YAlBN₃ (P3m1) by GGA-PBE (remark: doubtful: it includes the strain energy of another functional's geometry) -> formation energy -0.9 eV per atom
WMoSe₄ (P3̄m1) by HSE06@PBE -> calculated lowest direct bandgap 1.913 eV; vs experiment: WMoSe4 (alloy, P63/mmc): smallest direct gap = 1.6 eV (80 K, reflectance)
YInAl₂N₄ (Pmmm), under an applied pressure of 5 GPa by GGA-PBEsol -> a-axis length 3.158 Å, b-axis lattice constant 4.489 Å, cell parameter along the c axis 6.221 Å, crystal density 5.907 g/cm³, mean distance to the closest neighbouring atom 2.205 Å, d_min(Al–first shell) 2.200 Å
WRh (P4/mmm) by RPBE -> mean atomic volume 15 Å³/atom
TiPtSe₂Te₂ (P3̄m1), under an applied pressure of 4 GPa by HSE -> largest on-site spin moment 0.325 μB
NbCo2 (Fd-3m) by GGA-PBEsol -> mean atomic volume 12 Å³/atom; vs experiment: volume = 12.95 Å³/atom (diffraction)
NbP (I4₁md), (001) plane strained biaxially by +0.75% by PET-OMat-S (machine-learned potential) -> mean atomic volume 16 Å³/atom
Nd₂Fe₁₂As₄P₃ (P6̄) by GGA-PBE -> a-axis length 9.318 Å, cell parameter along the c axis 3.728 Å
Cd₄SSe₂Te (P3m1), (0001) plane strained biaxially by -1.5% by r²SCAN -> mean atomic volume 29 Å³/atom
vacancy-ordered double perovskite Cs2TeCl6 (Fm-3m) by PET-OMAD-S (machine-learned potential) (remark: without LO-TO splitting) -> maximum zone-center phonon frequency (no LO-TO splitting) 279 cm^-1; vs experiment: highest zone-centre phonon = 289 cm⁻¹ (single crystal, Raman)
IrNiSi (F4̄3m) by PET-OMat-S (machine-learned potential) (remark: doubtful: the cell is unstable against strain in DFT) -> elastic stiffness c11 213.7 GPa, elastic stiffness c12 220.2 GPa, elastic stiffness c44 -50.04 GPa
Al4PAs3 (Pmm2), on the lattice of Ga4PAs3 by GGA-PBEsol -> incompressibility 80 GPa
HfTaO₄ (P4̄m2) by MACE-MPA-0 (machine-learned potential) (remark: without LO-TO splitting) -> maximum zone-center phonon frequency (no LO-TO splitting) 622 cm^-1
Zn₈S₇Te (P3m1), +1.2% axial strain in the [112̄0] direction by HSE06@PBE -> calculated electronic band gap 0.9 eV
HfCrCN (P3m1) by PET-OMat-S (machine-learned potential) -> elastic stiffness c44 163.1 GPa, ν_H 0.240, aggregate compressional wave velocity V_P 7.152 km/s, S-wave velocity of the polycrystalline material 4.181 km/s, θ_D from elastic constants 637.4 K
Ag6SiMoO8 (R3), +2.25% biaxial strain in the (10-10) plane by GGA-PBE -> E_strained − E_unstrained 2.504 meV atom⁻¹, mean in-plane stress σ_∥ (positive = tensile) 1.204 GPa
In5AlP6 (Cm), -2% uniaxial strain along [001] by MACE-MPA-0 (machine-learned potential) -> mean atomic volume 25 Å³/atom
Mo₂GaC MAX phase (P6₃/mmc), (0001) plane strained biaxially by +1.5% by GGA-PBEsol -> electronic DOS in a window of about ±0.2 eV centered on the Fermi energy 0.569 states/eV per atom, E_strained − E_unstrained 3.223 meV atom⁻¹, mean in-plane stress σ_∥ (positive = tensile) 3.113 GPa
AlBN₂ (R3m) by r²SCAN+SOC -> formation energy -1.1 eV per atom
Ag₂MnCoO₃ (P2₁2₁2₁) by PBE+U -> mean atomic volume 15 Å³/atom
HfW (Pm3̄m), (110) plane strained biaxially by +2.4% by r²SCAN -> lowest ω_opt(Γ) (< 0 if imaginary) 145.7 cm^-1
InGaZnO4 (R3m) by GGA-PBE -> calculated lowest direct bandgap 1.316 eV; vs experiment: InGaZnO4 (R-3m): band gap = 3.27 eV (powder, optical gap)
SnSi₂Ge₃ (Cm), Cm ordered phase by GFN1-xTB (tight binding) -> incompressibility 72 GPa
SnSi₂CGe₂ (P3m1), (0001) plane strained biaxially by -2% by r²SCAN -> perpendicular strain ε_⊥ along the (0001) normal 0.693 %
NiO₂ (Fd3̄m), (001) plane strained biaxially by -3% by MACE-MPA-0 (machine-learned potential) -> E_strained − E_unstrained 11.80 meV atom⁻¹, mean in-plane stress σ_∥ (positive = tensile) -5.366 GPa
LiAuTa₂O₆ (R3) by GGA-PBEsol -> hole effective mass (harmonic mean over directions) 1.372 m_0
rock salt HfN by GGA-PBEsol -> elastic stiffness c44 126.5 GPa, ν_H 0.254, aggregate compressional wave velocity V_P 6.093 km/s, S-wave velocity of the polycrystalline material 3.500 km/s, θ_D from elastic constants 515.5 K; vs experiment: C44 = 150 GPa (295 K, neutron scattering), Poisson's ratio = 0.28 (sound velocity), Debye temperature = 421 K (calorimetric)
CuGaO₂ (I4mm), under an applied pressure of 16 GPa by PBE+D3(BJ) -> calculated electronic band gap 0.0 eV; vs experiment: CuGaO2 (phase not stated) at ambient pressure: optical gap = 3.6 eV (direct absorption edge, at F and L points)
MoReS4, sheet, -1.6% biaxial strain in its plane by CHGNet 0.3.0 (machine-learned potential) -> E_strained − E_unstrained 5.800 meV atom⁻¹, average in-plane stress σ_2D (+ tensile, − compressive) -2.152 N/m
CoH (Fm-3m) by GGA-PBE -> elastic stiffness c12 139.5 GPa, elastic stiffness c44 119.1 GPa, largest on-site spin moment 1.220 μB, ν_H 0.271, aggregate compressional wave velocity V_P 6.775 km/s, S-wave velocity of the polycrystalline material 3.797 km/s; vs experiment: ordered moment = 1.3 μB (powder, for Co)
ReNiBi (F4̄3m) by rSCAN -> electronic DOS in a window of about ±0.2 eV centered on the Fermi energy 0.497 states/eV per atom, mean Fermi speed 5.447 10⁵ m/s, spin polarization near E_F -12.63 %, largest on-site spin moment 2.502 μB
β-AgAlO₂, (010) plane strained biaxially by +2.4% by GGA-PBEsol (remark: doubtful) -> mean electronic dielectric constant ε_∞ 4.488, n_∞ (orientational average) 2.119